| Formula | Symmetry | System | observed | Theory | Remark | Result |
|---|---|---|---|---|---|---|
| CdGeP2 chalcopyrite | - | - | band gap = 1.8 eV (chalcopyrite, 298 K) | HSE06+D3 | - | calculated minimum vertical gap between the valence and conduction bands 1.95 eV |
| red bronze KMo3O9 | - | on the r2SCAN+U structure | - | r²SCANh | - | calculated bandgap 1.09 eV |
| Heusler Ru2MnSi | Fm-3m | - | - | BLYP | in its own antiferromagnetic order | total magnetic moment per atom 0.00 Bohr magnetons per atom |
| cubic RuSe2 (ruthenium selenide) | Pa-3, No. 205 | - | volume = 17.41 Å³/atom (diffraction) | revTPSS | - | volume per atom 17.5 Å³ per atom |
| tetragonal TbPO4 | - | - | - | vdW-DF-cx | - | elastic stiffness c33 366 GPa; elastic stiffness c44 72.2 GPa; elastic stiffness c66 15.0 GPa |
| C40 VSi2 | P6_422, No. 181 | - | longitudinal speed of sound = 8.76 km/s (by ultrasonic measurement), transverse speed of sound = 5.54 km/s (by ultrasonic measurement), Debye temperature = 665 K (calorimetric, low-temperature specific heat) | rVV10 | - | longitudinal velocity of sound 8.92 km s⁻¹; vT 5.65 km s⁻¹; θD 789 K |
| spinel ZnCr2S4 | - | - | bulk modulus = 96 GPa (300 K, synchrotron powder XRD in a diamond anvil cell with helium) | B3LYP | - | compression modulus 86 GPa |
| cubic Co3O4 | - | - | a = 8.083 Å (normal spinel, powder XRD) | AM05 | - | a 7.983 Å |